Calculated properties

Li₃KGeO₄ (space group P1̄) was studied in PBEsol, where its calculated smallest direct gap equals 3.594 eV. Within GW (G0W0 from PBE), w-BAs ((0001) in-plane biaxial strain of -1.2%) is found to have a calculated smallest direct gap of 3.061 eV. Experiment gives unstrained BAs (zinc blende, F-43m) a smallest direct gap of 4.12 eV (300 K, spectroscopic ellipsometry). Within PBEsol0, ordered In₀.₅Ga₀.₅Se (space group Pmn2₁) is found to have a calculated smallest direct gap of 2.361 eV. B1 PbSe ((001) in-plane biaxial strain of -1.6%) was studied in PBE, where its calculated smallest direct gap equals 0.334 eV. In experiments on unstrained PbSe (rocksalt, Fm-3m), the smallest direct gap is 0.29 eV (300 K).